First-principles data

CaH₄S₂Br₂ (C2/m) was studied in vdW-DF-cx (remark: without LO-TO splitting), where its ω_max(Γ) equals 2433 cm^-1.

Within r2SCAN+rVV10, CdSnGe₂O₆ (R3) (lattice fixed to that of MgSnGe₂O₆) (remark: without LO-TO splitting) is found to have an ω_max(Γ) of 723 cm^-1.

Within GGA-PBEsol, ordered Cd₀.₆Zn₀.₄Se₀.₆S₀.₂Te₀.₂ (Cm) (+1% [010] uniaxial strain) (remark: without LO-TO splitting) is found to have an ω_max(Γ) of 299 cm^-1.

PdCu2 (C2/m) (-1.2% uniaxial strain along [100]) was studied in MEAM (force field) (remark: without LO-TO splitting), where its ω_max(Γ) equals 216 cm^-1.

Within rVV10, ordered W₀.₇₅Mo₀.₂₅SO (Pm) (remark: without LO-TO splitting) is found to have an ω_max(Γ) of 601 cm^-1.

Within vdW-DF3-opt1, antiperovskite Ti₃InN (remark: without LO-TO splitting) is found to have an ω_max(Γ) of 603 cm^-1.

NiAs-type ScTe (P6₃/mmc) was studied in GGA-PBEsol (remark: without LO-TO splitting), where its ω_max(Γ) equals 229 cm^-1.

Within EAM (force field), MgAg₂Al₂ intermetallic (C2/m) (+3.6% (001) biaxial strain) (remark: doubtful: it relaxed to a cell whose proportions differ from the given one's by over 8%; without LO-TO splitting) is found to have an ω_max(Γ) of 226 cm^-1.

CaAgZnSi2 (I-4m2) was studied in LDA (remark: without LO-TO splitting), where its ω_max(Γ) equals 470 cm^-1.

Mg2CdHgTe4 (P3m1) was studied in SevenNet-l3i5+D3(BJ) (machine-learned potential) (remark: without LO-TO splitting), where its ω_max(Γ) equals 243 cm^-1.

Within r²SCAN, AgAlCl4 (I-4) (remark: without LO-TO splitting) is found to have an ω_max(Γ) of 484 cm^-1.

MoAuAl intermetallic (I4mm) was studied in PET-OMAD-S (machine-learned potential) (remark: without LO-TO splitting), where its ω_max(Γ) equals 330 cm^-1.

MgTl2Se4 (P-42m) was studied in PET-OMAD-S (machine-learned potential) (remark: without LO-TO splitting), where its ω_max(Γ) equals 291 cm^-1.

Within PET-OMat-S (machine-learned potential), WFeIrRh intermetallic (I-4m2) (remark: without LO-TO splitting) is found to have an ω_max(Γ) of 224 cm^-1.

Within PET-MAD-S 1.6 (machine-learned potential), ZrV₄Mo intermetallic (F-43m) (remark: without LO-TO splitting) is found to have an ω_max(Γ) of 317 cm^-1.

Within MACE-MPA-0 (machine-learned potential), NbCo4Al5 (P4/mmm) (remark: without LO-TO splitting) is found to have an ω_max(Γ) of 374 cm^-1.

Ta₂VMnCo₂ intermetallic (C2/m) was studied in GGA-PBEsol (remark: without LO-TO splitting), where its ω_max(Γ) equals 348 cm^-1.

ordered Ge₀.₂₅Si₀.₇₅ (P-6m2) was studied in HSE06 (remark: without LO-TO splitting), where its ω_max(Γ) equals 509 cm^-1. Experiment gives Ge0.25Si0.75 (diamond-type random alloy, Fd-3m) a highest zone-centre phonon of 502 cm⁻¹ (film, 300 K, Raman scattering).

Within GGA-PBEsol, ScGaAlN₃ (scandium gallium aluminum nitride) (I4mm) (+1.5% (110) biaxial strain) (remark: without LO-TO splitting) is found to have an ω_max(Γ) of 685 cm^-1.

Within GGA-PBEsol, Au3CuAg2 (C2/m) (+3% uniaxial strain along [010], other dimensions held) (remark: without LO-TO splitting) is found to have an ω_max(Γ) of 167 cm^-1.

Within Stillinger-Weber (force field), ordered Cd₀.₅Hg₀.₅S₀.₈₇₅Se₀.₁₂₅ (P3m1) (remark: without LO-TO splitting) is found to have an ω_max(Γ) of 367 cm^-1.

Within GGA-PBEsol, Cu₂NiSiS₄ (I-42m) (remark: not the ground state; without LO-TO splitting) is found to have an ω_max(Γ) of 468 cm^-1.

GaAl3B2Sb6 (P3m1) was studied in GGA-PBEsol (remark: without LO-TO splitting), where its ω_max(Γ) equals 567 cm^-1.

WGe₂ (tungsten germanide) (I4/mmm) (+1% (001) biaxial strain) was studied in HSE06 (remark: without LO-TO splitting), where its ω_max(Γ) equals 283 cm^-1.